Simulation summary

compound  symmetry  system  method  theoretical VBM–CBM gap [eV]  observed
Na2In2GeS6  Cc  -  hybrid DFT (HSE06)  3.45  band gap = 3.17 eV (powder, 298 K, UV-vis diffuse reflectance)
Li2In2GeSe6  Cc  based on the r²SCAN-rVV10 crystal structure  QSGW with the vertex  2.93  band gap = 2.3 eV